Computed values

[RPA@r2SCAN] Pt3Au2 (P-3m1): ΔHf = 0.04 eV atom⁻¹
[r2SCAN meta-GGA] AgF (P6_3/mmc), -2.4% biaxial strain in the (0001) plane (remark: without LO-TO splitting): highest Γ-point phonon frequency = 353 cm-1
[MACE-MPA-0 (machine-learned potential)] KZn4Sb3 (P4/mmm): bulk modulus = 25 GPa
[GGA-PBEsol] MgCd3ZnTe5 (R3m): elastic constant C13 = 27.98 GPa, elastic constant C33 = 70.27 GPa, elastic constant C44 = 12.48 GPa, polycrystalline Poisson's ratio ν (Hill average) = 0.342, polycrystalline longitudinal sound velocity = 3.354 km/s, transverse acoustic velocity vT in polycrystalline form = 1.643 km/s
[r2SCAN meta-GGA] SrMgScPt2 (I-4m2), on the lattice of SrMgTiPt2 (remark: without LO-TO splitting): highest Γ-point phonon frequency = 324 cm-1
[GGA-PBEsol] NaSrP (F-43m): minimum optical phonon frequency ω_min at the Γ point (imaginary modes negative) = 164.9 cm-1, average ε∞ = 6.103, lattice thermal conductivity at 300 K, averaged over x, y and z = 5.095 W m-1 K-1, average lattice thermal conductivity of the isotopically pure crystal at 300 K = 5.104 W m-1 K-1, directionally averaged long-wavelength refractive index = 2.470, birefringence (ne − no) = 0.000
[HSE06 hybrid DFT] ZrRu2N3 (P4/mmm): total magnetic moment per atom = 0.23 Bohr magnetons per atom
[r2SCAN+D3(BJ)-ATM] NbS2Br2 (P-1): mean atomic volume = 24.7 Å³/atom
[HSE06+BSE] scheelite-type SrWO4, +1.6% uniaxial strain along [110], other dimensions held: binding energy of the lowest Q = 0 exciton = 1.830 eV, optical gap (lowest bright exciton) = 4.571 eV, index of refraction at 589 nm (excitons included) = 1.940 [measured: unstrained SrWO4 (scheelite, I41/a): refractive index 1.8897 (single crystal, at 632.8 nm, in the basal plane, minimum deviation prism)]
[r2SCANh] ordered ScTe0.5Se1.5 (P1), -3% biaxial strain in the (010) plane: calculated Eg (direct) = 1.186 eV
[GGA-PBEsol] LiIn4F5 (I4/m): mh* (harmonic average over directions) = 0.935 mₑ, polycrystalline shear modulus in the Voigt-Reuss-Hill approximation = 14.31 GPa, E_VRH = 37.64 GPa, elastic constant C11 = 53.12 GPa, elastic constant C12 = 14.82 GPa
[GGA-PBEsol] ilmenite NiTiO3, -1.5% uniaxial strain along [0001], other dimensions held (remark: not the ground state): total magnetic moment per atom = 0.40 Bohr magnetons per atom [measured: unstrained NiTiO3 (R-3): saturation moment per atom 0.446 μB (in a saturating field, 1.5 K, pulsed-field magnetisation)]
[SevenNet-l3i5 (machine-learned potential)] HfMoGe (Pnma), +1.5% uniaxial strain along [010], other dimensions held: minimum optical phonon frequency ω_min at the Γ point (imaginary modes negative) = 67.90 cm-1
[GGA-PBEsol] Al5Si (P-62m): mean atomic volume = 15.9 Å³/atom
[HSE06 hybrid DFT] LiNi3 (Pm-3m): mean atomic volume = 10.9 Å³/atom
[r2SCAN meta-GGA] Hg2Mg4S3Se3 (P3m1): mean atomic volume = 25.5 Å³/atom
[DFT-LDA] Sn3Ge8Si (P3m1): polycrystalline shear modulus in the Voigt-Reuss-Hill approximation = 32.95 GPa, E_VRH = 84.23 GPa, elastic constant C11 = 107.0 GPa, elastic constant C12 = 47.18 GPa, elastic constant C13 = 31.71 GPa, elastic constant C33 = 135.4 GPa
[GGA-PBEsol] Mg2Zn3Se3Te2 (R3m): Debye temperature derived from elastic moduli = 226.0 K
[HSE06 hybrid DFT] RhCu7 (Fm-3m): bulk modulus = 145 GPa
[optB88-vdW] Ti2VZn (Cmmm): mean atomic volume = 15.3 Å³/atom
[HSE06+BSE] AgInC4N4 (P-43m): binding energy of the lowest Q = 0 exciton = 2.018 eV, optical gap (lowest bright exciton) = 3.955 eV, index of refraction at 589 nm (excitons included) = 1.641
[rVV10] HfPt2S5Se (P3m1) (remark: doubtful: the gap is so narrow that the bands may be crossed or inverted): calculated band gap = 0.12 eV
[DFT-LDA] L21 NbRu2Al: mean atomic volume = 14.2 Å³/atom [measured: volume 14.43 Å³/atom (diffraction)]
[GGA-PBEsol] Ca2YGa3 (P4/mmm): bulk modulus = 49 GPa
[r2SCAN meta-GGA] Nb3Mo2 (Fmmm): cell parameter a = 4.560 angstrom, b-axis length = 4.573 angstrom, c lattice constant = 16.24 angstrom, density = 9.231 g/cm³, average nearest-neighbor distance ⟨dNN⟩ = 2.769 angstrom, average distance from Mo to its 8 nearest neighbors = 2.783 angstrom
[DFT-LDA] ZrTi2AgN (P4/mmm), +1% uniaxial strain along [110]: mean density of states in a window of roughly ±0.2 eV centred on EF = 0.906 states/eV per atom, energy difference ΔE with respect to the unstrained lattice = 1.080 meV atom⁻¹, applied uniaxial stress (σ > 0 for tension) = 2.340 GPa
[DFT-LDA] Li2CdSiS3Te (Cm) (remark: doubtful: it includes the strain energy of another functional's geometry): ΔHf = -0.89 eV atom⁻¹
[GGA-PBEsol] HfZrTa2Ge2 (I4mm), +1% uniaxial strain along [110], other dimensions held (remark: without LO-TO splitting): highest Γ-point phonon frequency = 241 cm-1
[PBEsol+D3(BJ)] In4Al3P6Sb (Cm): me* = 0.10 mₑ
[r2SCAN meta-GGA] Ga2Al2AsSb3 (Cm), on the lattice of Ga2Al2PSb3: calculated Eg (direct) = 0.907 eV
[HSE06+D3(BJ)] SiSSe (Cmmm), at 8 GPa: calculated Eg (direct) = 2.157 eV
[GGA-PBEsol] MgCu2Te2 (R-3m): mean atomic volume = 21.5 Å³/atom